Simulation summary

In the lab, unstrained SnS2 (P-3m1) shows a highest zone-centre phonon of 339 cm⁻¹ (single crystal, room-temperature far-infrared reflectivity). Calculations on SnS2 in Fd-3m, no. 227 (ε_[001] = -2.4%, uniaxial) with r²SCAN (remark: without LO-TO splitting) yield a highest zone-center phonon of 324 cm-1.

With HSE, we obtain for BaV2P2 in I4/mmm, no. 139 (remark: without LO-TO splitting) a highest zone-center phonon of 382 cm-1.

Calculations on Sn2SiS3Se3 in P3m1, no. 156 with rVV10 (remark: without LO-TO splitting) yield a highest zone-center phonon of 426 cm-1.

Calculations on CdMg3Se2STe in Cm, no. 8 with r²SCAN (remark: without LO-TO splitting) yield a highest zone-center phonon of 306 cm-1.

With GGA-PBEsol, we obtain for Mg6IrRh2Cu3 in C2/m (at 3 GPa) (remark: without LO-TO splitting) a highest zone-center phonon of 352 cm-1.

Calculations on NiO2F2 in P-1, no. 2 (ε_[010] = +2.4%, uniaxial) with rVV10 (remark: without LO-TO splitting) yield a highest zone-center phonon of 1186 cm-1.

With PET-OMat-S (machine-learned potential), we obtain for CoAlGe in P4/nmm (+2% biaxial strain in the (110) plane) (remark: without LO-TO splitting) a highest zone-center phonon of 320 cm-1.

With GGA-PBEsol, we obtain for CrB-type YSi (remark: without LO-TO splitting) a highest zone-center phonon of 348 cm-1.

Calculations on Sr2CoCu in R3m with MACE-MPA-0 (machine-learned potential) (remark: without LO-TO splitting) yield a highest zone-center phonon of 210 cm-1.

With r²SCAN, we obtain for TaRh3 in P63/mmc, no. 194 (remark: without LO-TO splitting) a highest zone-center phonon of 250 cm-1.

Calculations on BaMgBiF in P4/nmm, no. 129 (ε_biax = +2% in the (001) plane) with r²SCAN (remark: without LO-TO splitting) yield a highest zone-center phonon of 263 cm-1.

Calculations on MgAs2O6 in P-31m with HSE (remark: without LO-TO splitting) yield a highest zone-center phonon of 770 cm-1.

Calculations on ordered Cd0.75Zn0.25Se in Amm2, no. 38 (+3.6% shear, axes [010] and [100]) with HSE (remark: without LO-TO splitting) yield a highest zone-center phonon of 193 cm-1.

With r²SCAN, we obtain for In4Al2PSb5 in P3m1, no. 156 (remark: without LO-TO splitting) a highest zone-center phonon of 335 cm-1.

Calculations on Ca3N2 in C2/m, no. 12 with r²SCAN (remark: without LO-TO splitting) yield a highest zone-center phonon of 542 cm-1.

With optB88-vdW, we obtain for W3Te5S in Cm, no. 8 (remark: without LO-TO splitting) a highest zone-center phonon of 347 cm-1.

Calculations on FrAuSe in Cmcm, no. 63 (using the FrAuS cell parameters) with r²SCAN (remark: without LO-TO splitting) yield a highest zone-center phonon of 248 cm-1.

With PET-OMAD-S+D3(BJ) (machine-learned potential), we obtain for TiSi4C5 in I-4 (remark: without LO-TO splitting) a highest zone-center phonon of 815 cm-1.

Calculations on ordered RuAl0.75In2.25 in P1, no. 1 (ε_biax = -1.2% in the (001) plane) with SevenNet-l3i5 (machine-learned potential) (remark: without LO-TO splitting) yield a highest zone-center phonon of 352 cm-1.

With LDA, we obtain for KLaGe2O6 in Imm2, no. 44 (remark: without LO-TO splitting) a highest zone-center phonon of 785 cm-1.

Calculations on Ti2CuAl3 in R-3m, no. 166 (ε_biax = +1.5% in the (11-20) plane) with MACE-MPA-0 (machine-learned potential) (remark: without LO-TO splitting) yield a highest zone-center phonon of 445 cm-1.

With PET-OMAD-S (machine-learned potential), we obtain for Hg4ZnSe2Te3 in Imm2 (+1.5% shear strain between [001] and [010]) (remark: without LO-TO splitting) a highest zone-center phonon of 183 cm-1.

Calculations on W2AlC in P63/mmc, no. 194 (ε_biax = -2.25% in the (10-10) plane) with HSE (remark: without LO-TO splitting) yield a highest zone-center phonon of 738 cm-1.

Calculations on Ta2HfSi6 in C222, no. 21 with GGA-PBEsol (remark: without LO-TO splitting) yield a highest zone-center phonon of 399 cm-1.

Calculations on In2AlN3 in P-3m1, no. 164 (ε_biax = +2.4% in the (0001) plane) with r²SCAN (remark: without LO-TO splitting) yield a highest zone-center phonon of 601 cm-1.

With r²SCAN, we obtain for Mo2Ru2CoIrSi6 in Fmm2, no. 42 (+3.6% shear, axes [010] and [001]) (remark: without LO-TO splitting) a highest zone-center phonon of 383 cm-1.

With GGA-PBEsol, we obtain for SrAg2PbS4 in I222, no. 23 (using the SrAg2GeS4 cell parameters) (remark: without LO-TO splitting) a highest zone-center phonon of 365 cm-1.

Calculations on ScNi4Au in F-43m (+3.6% uniaxial strain along [111]) with SOGGA (remark: without LO-TO splitting) yield a highest zone-center phonon of 371 cm-1.

Calculations on Ta5Ru in Cmmm, no. 65 (ε_[100] = +1.5%, uniaxial) with r²SCAN (remark: without LO-TO splitting) yield a highest zone-center phonon of 199 cm-1.

Calculations on MgCd2Zn2O5 in R3m, no. 160 (ε_biax = -2% in the (10-10) plane) with SevenNet-0+D3(BJ) (machine-learned potential) (remark: without LO-TO splitting) yield a highest zone-center phonon of 589 cm-1.

With GGA-PBEsol, we obtain for MgScCuP2 in P3m1 (remark: without LO-TO splitting) a highest zone-center phonon of 358 cm-1.

Calculations on InAl4P5 in Imm2 (+2.25% shear strain between [100] and [001]) with GGA-PBEsol (remark: without LO-TO splitting) yield a highest zone-center phonon of 446 cm-1.